Computed values

Q: What does GGA-PBEsol give for Ti3S in P4/nmm?
A: The volume is 16 Å³ per atom.

Q: What does r²SCAN give for LiPN2 in I-42d?
A: The volume is 9 Å³ per atom.
As measured, it has a volume of 9.31 Å³/atom (diffraction).

Q: What does r²SCAN give for K3RhHfSb3F24 in Pmm2?
A: The volume is 16 Å³ per atom.

Task: estimate the HSEsol result for Mg2IrH5 in P4/nmm.
Answer: volume 9 Å³ per atom

Task: estimate the r²SCAN result for Ba2Nb4O7 in P4/mmm.
Answer: volume 15 Å³ per atom

Task: estimate the GGA-PBEsol result for Hf3Zr2TiC4N2 in Pmma.
Answer: volume 12 Å³ per atom

Q: What does r²SCAN give for Ca2Rh2Al in Immm?
A: The volume is 20 Å³ per atom.

Task: estimate the r²SCAN result for AgCd2BS4 in I-42m.
Answer: volume 21 Å³ per atom

Q: What does r2SCANh give for Ag15ZnGeP15N32 in I-4?
A: The volume is 11 Å³ per atom.

Q: What does r2SCAN+rVV10 give for BaIr2Al2 in P4/nmm?
A: The volume is 20 Å³ per atom.

Q: What does r2SCANh give for La6Zn4O13 in Cm?
A: The volume is 14 Å³ per atom.

Q: What does r²SCAN give for HgTiO3 in P21/c?
A: The volume is 14 Å³ per atom.

Q: What does r²SCAN give for Zr3AuGa in P42nm?
A: The volume is 20 Å³ per atom.

Q: What does r²SCAN give for Hf12O23 in P1 (spin-unpolarized)?
A: The volume is 12 Å³ per atom.

Task: estimate the r2SCAN+rVV10 result for BaPbTe2 in R-3m.
Answer: volume 39 Å³ per atom

Task: estimate the r²SCAN result for ringwoodite (Mg2SiO4).
Answer: volume 9 Å³ per atom
In the lab, it shows a volume of 9.36 Å³/atom (diffraction).

Q: What does r²SCAN give for Pt2CuGa in I4/mmm?
A: The volume is 14 Å³ per atom.

Task: estimate the r2SCAN+rVV10 result for ScZr5ZnSb in C2.
Answer: volume 22 Å³ per atom

Task: estimate the r²SCAN result for BaNb2WO6 in Amm2 (spin-unpolarized).
Answer: volume 15 Å³ per atom

Q: What does r²SCAN give for Nd3AcCu4O12 in Im-3?
A: The volume is 11 Å³ per atom.

Task: estimate the r²SCAN result for NiPt5 in Cmmm.
Answer: volume 15 Å³ per atom

Task: estimate the r²SCAN result for Li4CaO in I4/mmm.
Answer: volume 19 Å³ per atom

Task: estimate the GGA-PBEsol result for La5Se2S5 in C2/m.
Answer: volume 27 Å³ per atom

Q: What does r2SCAN+rVV10 give for Rb4LiSc2CuP4 in P-42m?
A: The volume is 25 Å³ per atom.